First-principles data

1. MgGeN₂ [#156], biaxially strained by -3% in the (0001) plane: DFT (PBEsol) lattice constant a 3.113 Å, lattice constant c 5.445 Å, density 4.541 g/cm³, mean distance to the nearest neighbour 1.854 Å, shortest distance from Mg to its first shell of neighbours 1.959 Å, longest distance from Mg to its first shell of neighbours 2.142 Å; vs experiment: unstrained MgGeN2 (Pna21): density = 4.41 g/cm³ (X-ray density, X-ray powder diffraction)
2. CsCl-type RhAl, under 6 GPa pressure: DFT (PBEsol) lattice constant a 2.946 Å, density 8.436 g/cm³, mean distance to the nearest neighbour 2.551 Å, shortest distance from Rh to its first shell of neighbours 2.551 Å, longest distance from Rh to its first shell of neighbours 2.551 Å, change in volume -2.619 %; vs experiment: RhAl (CsCl type, Pm-3m) at ambient pressure: a = 2.99 Å; RhAl (Pm-3m) at ambient pressure: density = 8.1 g/cm³ (X-ray)
3. Li₂CuSb [#216], -1% strain applied along the [111] axis: DFT (PBEsol) lattice constant a 6.237 Å, density 5.453 g/cm³, mean distance to the nearest neighbour 2.678 Å, shortest distance from Cu to its first shell of neighbours 2.677 Å, longest distance from Cu to its first shell of neighbours 2.709 Å, mean transverse strain 0.098 %
4. PbSnSeTe [R3m]: DFT (PBEsol) lattice constant a 4.380 Å, lattice constant c 21.45 Å, density 7.442 g/cm³, mean distance to the nearest neighbour 3.047 Å
5. K₄ZnAs₂ [#166]: DFT (PBEsol) lattice constant a 5.688 Å, lattice constant c 26.72 Å, density 2.474 g/cm³, mean distance to the nearest neighbour 2.896 Å, shortest distance from Zn to its first shell of neighbours 2.291 Å, longest distance from Zn to its first shell of neighbours 2.291 Å; vs experiment: a = 5.753, c = 26.866 Å (293 K, diffraction structure refinement)
6. OsO₂ [#136]: DFT (PBEsol) lattice constant a 4.472 Å, lattice constant c 3.192 Å, density 11.56 g/cm³, mean distance to the nearest neighbour 1.953 Å; vs experiment: a = 4.51, c = 3.19 Å (tetragonal), density = 11.37 g/cm³ (single crystal)
7. B1 LaTe: DFT (PBEsol) lattice constant a 6.390 Å, density 6.785 g/cm³, mean distance to the nearest neighbour 3.195 Å, mean distance from Te to its 6 nearest neighbours 3.195 Å; vs experiment: a = 6.429 Å (NaCl type), density = 6.68 g/cm³ (cubic, theoretical density)
8. GaBP₂ [#115], under 3 GPa pressure: DFT (PBEsol) lattice constant a 3.442 Å, lattice constant c 5.097 Å, density 3.918 g/cm³, mean distance to the nearest neighbour 2.086 Å, shortest distance from B to its first shell of neighbours 2.023 Å, longest distance from B to its first shell of neighbours 2.023 Å
9. B2 TiRu: DFT (r2SCAN) lattice constant a 3.070 Å, density 8.546 g/cm³, mean distance to the nearest neighbour 2.659 Å, mean distance from Ti to its 8 nearest neighbours 2.659 Å; vs experiment: a = 3.06 Å (CsCl type)
10. rhombohedral Al₄C₃ [#166], under 15 GPa pressure: DFT (PBEsol) lattice constant a 3.255 Å, lattice constant c 24.31 Å, density 3.214 g/cm³, mean distance to the nearest neighbour 1.917 Å, shortest distance from Al to its first shell of neighbours 1.874 Å, longest distance from Al to its first shell of neighbours 2.112 Å; vs experiment: Al4C3 (D71, R-3m) at ambient pressure: density = 2.95 g/cm³; Al4C3 (D7_1, R-3m) at ambient pressure: a = 3.32, c = 24.95 Å
11. ZnTe [F-43m], at 2 GPa: DFT (PBEsol) lattice constant a 5.997 Å, density 5.945 g/cm³, mean distance to the nearest neighbour 2.597 Å, shortest distance from Zn to its first shell of neighbours 2.597 Å, longest distance from Zn to its first shell of neighbours 2.597 Å, change in volume -3.518 %; vs experiment: ZnTe (F-43m) at ambient pressure: density = 5.6 g/cm³; ZnTe (cubic, F-43m) at ambient pressure: a = 6.103 Å
12. tetragonal CsO₂, biaxially strained by +3% in the (110) plane: DFT (r2SCAN) lattice constant a 4.417 Å, lattice constant c 7.458 Å, density 3.767 g/cm³, mean distance to the nearest neighbour 1.908 Å, shortest distance from O to its first shell of neighbours 1.331 Å, longest distance from O to its first shell of neighbours 1.331 Å; vs experiment: unstrained CsO2 (I4/mmm): a = 4.459, c = 7.332 Å (290 K, time-of-flight neutron powder diffraction); unstrained CsO2 (tetragonal, I4/mmm): density = 3.77 g/cm³ (298 K)
13. Bi₂O₂Se [#139], biaxially strained by +2.25% in the (001) plane: DFT (PBEsol) lattice constant a 3.961 Å, lattice constant c 11.94 Å, density 9.372 g/cm³, mean distance to the nearest neighbour 2.527 Å, shortest distance from Bi to its first shell of neighbours 2.332 Å, longest distance from Bi to its first shell of neighbours 2.332 Å; vs experiment: unstrained Bi2O2Se (I4/mmm): a = 3.891, c = 12.213 Å (diffraction)
14. ordered Zr₀.₅Ti₀.₅N [#166]: DFT (PBEsol) lattice constant a 3.108 Å, lattice constant c 15.17 Å, density 6.562 g/cm³, mean distance to the nearest neighbour 2.171 Å
15. Li₂AuGe [#216]: DFT (PBEsol) lattice constant a 6.145 Å, density 8.114 g/cm³, mean distance to the nearest neighbour 2.661 Å; vs experiment: a = 6.17 Å (diffraction)
16. zinc-blende Si₀.₅Ge₀.₅ [#216]: DFT (PBEsol) lattice constant a 5.540 Å, density 3.934 g/cm³, mean distance to the nearest neighbour 2.399 Å, mean distance from Ge to its 4 nearest neighbours 2.399 Å